First-principles data

CaBe(CO3)2 in C2, no. 5; r2SCAN+rVV10; enthalpy of formation: -2.25 eV/atom
LiGeI3 in P1, no. 1; r2SCAN+rVV10; enthalpy of formation: -0.70 eV/atom
WIr2 in Immm, no. 71; r²SCAN; enthalpy of formation: -0.24 eV/atom
BeB2N2 in P3m1; r²SCAN; enthalpy of formation: -0.66 eV/atom
PdPt2In2Sn in Cmmm, no. 65; r2SCAN+rVV10; enthalpy of formation: -0.48 eV/atom
WCoB in Pnma, no. 62; r²SCAN; enthalpy of formation: -0.37 eV/atom
NaBaP in P-62m, no. 189; r2SCAN+rVV10; enthalpy of formation: -0.99 eV/atom
Li2CdSe2 in P-4m2, no. 115; r2SCAN+rVV10; enthalpy of formation: -1.07 eV/atom
TlSe-type InGaTe2 in I4/mcm; r2SCAN+rVV10; enthalpy of formation: -0.35 eV/atom
CaPd3C in Pm-3m, no. 221; r²SCAN; enthalpy of formation: -0.20 eV/atom
awaruite (FeNi3); r²SCAN; enthalpy of formation: -0.13 eV/atom
CdAs2 in I4122; r²SCAN; enthalpy of formation: -0.15 eV/atom; vs expt.: formation enthalpy -23.4 kJ/mol (emf of a molten-salt cell)
cubic sodium tetrathiophosphate; r2SCAN+rVV10; enthalpy of formation: -1.05 eV/atom
KAuI3 in C2/m, no. 12; r2SCAN+rVV10; enthalpy of formation: -0.72 eV/atom
Li2SiN2 in P-3m1, no. 164; HSE06; enthalpy of formation: -0.71 eV/atom
KIn2Sn2 in I4/mmm, no. 139; r²SCAN; enthalpy of formation: -0.22 eV/atom
BaSnGe4 in P6/mmm; r²SCAN; enthalpy of formation: -0.13 eV/atom
BaIr3Ga2 in P6/mmm, no. 191; r²SCAN; enthalpy of formation: -0.49 eV/atom
RhCuH2 in P4/mmm, no. 123; r²SCAN; enthalpy of formation: 0.02 eV/atom
Tl2Hg3Se4 in C2/c; r2SCAN+rVV10; enthalpy of formation: -0.33 eV/atom
RbBOF2 in Cmc2_1, no. 36; r²SCAN; enthalpy of formation: -2.96 eV/atom
CsInMo2O8 in R-3, no. 148; r²SCAN; enthalpy of formation: -2.14 eV/atom
NbCuB4 in R-3m, no. 166; r²SCAN; enthalpy of formation: -0.27 eV/atom
KTeO2F in Cc, no. 9; r²SCAN; enthalpy of formation: -1.72 eV/atom
trimagnesium diphosphide in P-3m1, no. 164; r2SCAN+rVV10; enthalpy of formation: -0.78 eV/atom; vs expt.: Mg3P2 (Ia-3): formation enthalpy -464.6 kJ/mol (298 K, relative to white phosphorus)
YIrP in I4_1md, no. 109; r²SCAN; enthalpy of formation: -1.35 eV/atom
ilmenite silver metaantimonate; r²SCAN; enthalpy of formation: -1.13 eV/atom
RaWO4 in I4_1/a, no. 88; r²SCAN; enthalpy of formation: -2.83 eV/atom
HgPt2Te4 in Fd-3m, no. 227; r2SCAN+rVV10; enthalpy of formation: -0.26 eV/atom
cadmium monochloride in C2/m, no. 12; r2SCAN+rVV10; enthalpy of formation: -1.01 eV/atom
zirconium monosilicide in Fm-3m, no. 225; r2SCAN+rVV10; enthalpy of formation: -0.76 eV/atom; vs expt.: ZrSi (FeB type, Pnma): formation enthalpy -37 kcal/mol (298 K)
Zr2Ge in I4/mcm; r²SCAN; enthalpy of formation: -0.81 eV/atom